Calculated properties

HLE16 run on monoclinic Cu2GeS3 (Cc), +0.8% uniaxial strain along [001] finished: calculated direct band gap = 0.770 eV; vs measured: unstrained Cu2GeS3 (Cc): band gap 1.59 eV (exciton photoluminescence)
optPBE-vdW run on Y3LuO6 (P3m1) finished: E_f = -3.78 eV atom⁻¹